At the SG4 level, cubic CoMoVTi in F-43m, no. 216 shows a Debye temperature ΘD from the average sound velocity of 498.7 K.

At the MACE-MPA-0+D3(BJ) (machine-learned potential) level, BiSCl in P21/m shows a volume per atom of 28.6 A^3/atom. When BiSCl (Pnma) is measured, the volume is 25.79 Å³/atom (diffraction).